We ran DD-RSH-CAM with spin-orbit coupling on Cu2Ga2Se3S [C2] and found that its calculated band gap is 2.08 eV. Measurements on CuGaS0.5Se1.5 (alloy, I-42d) find a band gap of 1.87 eV (experimental value quoted from Samanta). When a (100)-oriented surface of HfZr4N [C2/c, monoclinic] is calculated with the study of adsorption in BEEF-vdW (on RPBE's structures), the spread of the adsorption energy of CO over BEEF-vdW's ensemble is 0.36 eV. We ran DFT-r2SCAN on Sc5Rh4Ag [P4/mmm, tetragonal] and found that its shear modulus is 55 GPa and its Young's modulus is 145 GPa. We ran DFT-r2SCAN on Mn6Co5Ga [Cm, monoclinic] (elements: metals) and found that its energy of the cheapest swap of two unlike atoms is -0.14 eV.